First-principles data

Ca2ZnO3 (#36)
functional: HSE06
computed lowest direct bandgap: 4.20 eV

hexagonal Co3N
functional: r2SCAN
rigidity modulus: 96 GPa
tensile modulus: 248 GPa

CoGa4 (#166)
functional: r²SCAN, for the best-conducting or the mean polarisation
ħω_p of the lowest plasmon (most conductive polarisation or polarisation average): 14.55 eV

MnNiSi2 (P21), (10-1) surface
functional: r2SCAN
surface energy per unit area: 1.6 J/m²

Fe5Sn (#164)
functional: r²SCAN+rVV10
net magnetization: 2.2 μB/atom

Cu3PS4 (Pmn21)
functional: QSGW with the vertex
QP energy gap at the vertex-corrected QSGW level: 2.38 eV
smallest direct gap in vertex-corrected quasiparticle self-consistent GW: 2.43 eV

Sc2TaCo3 (#164)
functional: r²SCAN+rVV10
calculated density: 8.33 g/cm^3
energy relative to competing phases: 9 meV atom⁻¹
cohesive energy: 5.58 eV atom⁻¹
electronic density of states at the Fermi level N(EF): 0.36 per eV per atom

MnAu3Al (#11), (20-1) surface plane
functional: r2SCAN
surface energy per unit area: 0.9 J/m²

In3AsP2 (Cc)
functional: r2SCAN
rigidity modulus: 32 GPa
tensile modulus: 83 GPa

Fe8Al (#139), (110) surface plane
functional: r2SCAN
surface energy per unit area: 2.3 J/m²

In4C3 (#166), (0001) surface plane
functional: r2SCAN
surface energy per unit area: 0.4 J/m²

NaZn2InTe4 (I-4)
functional: r²SCAN+rVV10
net magnetization: 0.0 μB/atom

P2S3 (#62)
functional: HSE06+D3
volume per atom: 19 Å3/atom

Ho3As2S (#71)
functional: r2SCAN
formation energy: -2.0 eV atom⁻¹

Sr6HfO8 (#225)
functional: HSE06
volume per atom: 17 Å3/atom

LaAgO2 (R-3m)
functional: HSE06
formation energy: -2.3 eV atom⁻¹

BaGa2As2 (#10), (110) surface plane
functional: r2SCAN
surface energy per unit area: 0.5 J/m²

Sc2Te (Pnma)
functional: r2SCAN
net magnetization: 0.0 μB/atom

Ni8Ge (#139)
functional: r²SCAN+rVV10
K0: 220 GPa

Cu3SnP7 (#11)
functional: HSE06
computed band-gap energy: 1.2 eV

ZrPtGa (#190)
functional: Eliashberg theory (on r²SCAN's linear response, with PBEsol's spin-orbit correction)
twice the first moment of the Eliashberg function α²F(ω): 88.3 meV²
logarithmic moment ω_log of the Eliashberg spectral function at the r2SCAN level, after any spin-orbit correction: 12.5 meV

ZnTi3N2 (#194)
functional: isotropic Eliashberg theory in PBEsol
isotropic Eliashberg Tc: 0.1 K

Er4Ni3Ga (#25)
functional: r2SCAN
volume per atom: 20 Å3/atom

TbVO4 (I41/amd)
functional: r2SCAN
volume per atom: 13 Å3/atom
experiment: volume 13.44 Å³/atom (diffraction)